| Formula | Space group | System | Method | Remark | Result | measured |
|---|---|---|---|---|---|---|
| cubic perovskite PbGeO3 | - | +1% uniaxial strain along [001] | GGA-PBEsol | - | volume 11 Å³ per atom | unstrained PbGeO3 (R-3): volume = 17.08 Å³/atom (293 K, diffraction) |
| ordered GeZr0.5Ti0.5O3 | R3m, no. 160 | -2.4% uniaxial strain along [0001] | GGA-PBEsol | - | lattice constant a 5.660 Å; lattice constant c 13.92 Å; density 4.906 g/cm³; mean distance to the nearest neighbour 1.945 Å; shortest distance from Zr to its first shell of neighbours 1.981 Å; longest distance from Zr to its first shell of neighbours 2.218 Å | - |
| Li3Cd2VO6 | C2/m | - | PBE+U | - | lattice constant a 5.460 Å; lattice constant b 9.906 Å; lattice constant c 5.180 Å; β of the conventional cell 108.5 ° | - |
| SrCd2As2 | P-3m1 | - | PBE+D3 | without LO-TO splitting | top optical phonon 166 cm⁻¹ | - |